Computed values

When B2NP [P-3m1] is calculated with GFN1-xTB (tight binding) (remark: without LO-TO splitting), the top optical phonon is 1132 cm-1.
We ran PET-OMat-S (machine-learned potential) on intermetallic CoPtCuNi [P4mm] (remark: without LO-TO splitting) and found that its top optical phonon is 257 cm-1.
When NbSiC2 [Pm] is calculated with PET-OMAD-S (machine-learned potential) (remark: without LO-TO splitting), the top optical phonon is 877 cm-1.
When intermetallic FePtPdNi [Cmmm] is calculated with EAM (force field) (remark: without LO-TO splitting), the top optical phonon is 266 cm-1.
When ordered Sn0.5Si0.5SSe [P2/m] is calculated with rev-vdW-DF2 (remark: without LO-TO splitting), the top optical phonon is 413 cm-1.
We ran PET-OMat-S (machine-learned potential) on MgHgSbBr [R3m] (remark: without LO-TO splitting) and found that its top optical phonon is 255 cm-1.
We ran SevenNet-l3i5 (machine-learned potential) on GePbCSn [P3m1] (remark: without LO-TO splitting) and found that its top optical phonon is 509 cm-1.
When GeSn2N4 [I-42d] (at 16 GPa) is calculated with PET-OMat-S (machine-learned potential) (remark: without LO-TO splitting), the top optical phonon is 770 cm-1.
We ran vdW-DF-cx on ZrIn [Pm-3m] (remark: without LO-TO splitting) and found that its top optical phonon is 175 cm-1.
We ran PET-OMat-S (machine-learned potential) on CoMnTe2 [P-3m1] (remark: without LO-TO splitting) and found that its top optical phonon is 174 cm-1.
We ran PBE on lithium cadmium fluoride (LiCdF3) [Pm-3m] (remark: without LO-TO splitting) and found that its top optical phonon is 445 cm-1.
When CdSO4 [I-4] is calculated with PBEsol (remark: without LO-TO splitting), the top optical phonon is 1050 cm-1.
When Pt2Co2SiTi3 [Pm] is calculated with PET-OMat-S (machine-learned potential) (remark: without LO-TO splitting), the top optical phonon is 372 cm-1.
We ran PBE on ordered GeS0.5Se0.5 [R-3m] (at 4 GPa) (remark: without LO-TO splitting) and found that its top optical phonon is 207 cm-1.
When mercury barium manganese oxide (HgBa2MnO4) [P4/mmm] is calculated with SevenNet-l3i5 (machine-learned potential) (remark: without LO-TO splitting), the top optical phonon is 422 cm-1.
When Si0.5Ge0.5 (diamond-type random alloy, Fd-3m) is measured, the highest zone-centre phonon is 490 cm⁻¹ (film, 300 K, Raman scattering). When ordered Si0.5Ge0.5 [P-6m2] (-1% biaxial strain in the (10-10) plane) is calculated with LDA (remark: without LO-TO splitting), the top optical phonon is 485 cm-1.
Experiment gives unstrained BaTiO3 (P4mm) a highest zone-centre phonon of 515 cm⁻¹ (single crystal, Raman). When cubic perovskite BaTiO3 (-1.5% biaxial strain in the (001) plane) is calculated with rigid-ion Morse (force field) (remark: without LO-TO splitting), the top optical phonon is 662 cm-1.
When rock-salt YAs [Fm-3m] is calculated with PET-OMat-S (machine-learned potential) (remark: without LO-TO splitting), the top optical phonon is 164 cm-1.
When intermetallic MnCoFe3Ni3 [P-4m2] is calculated with SevenNet-l3i5 (machine-learned potential) (remark: not the ground state; without LO-TO splitting), the top optical phonon is 232 cm-1.
In the lab, unstrained Zr0.5Ti0.5O2 (zirconium titanate, Zr/Ti disordered, Pbcn) shows a highest zone-centre phonon of 790 cm⁻¹ (powder, Raman spectroscopy). We ran PET-MAD-S 1.6+D3(BJ) (machine-learned potential) on ordered Zr0.5Ti0.5O2 [Cmmm] (-0.75% uniaxial strain along [001]) (remark: without LO-TO splitting) and found that its top optical phonon is 802 cm-1.
Experimentally, InN (F-43m) has a highest zone-centre phonon of 457 cm⁻¹ (film, Raman scattering). We ran GFN1-xTB (tight binding) on rock-salt InN [Fm-3m] (-1.6% uniaxial strain along [001]) (remark: without LO-TO splitting) and found that its top optical phonon is 292 cm-1.
We ran PET-MAD-S 1.6 (machine-learned potential) on lead mercury sulfide (Pb2HgS3) [P-3m1] (remark: without LO-TO splitting) and found that its top optical phonon is 236 cm-1.
We ran PET-OMat-S+D3(BJ) (machine-learned potential) on ordered InSe0.75S0.25 [Cm] (remark: without LO-TO splitting) and found that its top optical phonon is 268 cm-1.
When B3P2Sb [P3m1] is calculated with PET-OMat-S (machine-learned potential) (remark: without LO-TO splitting), the top optical phonon is 776 cm-1.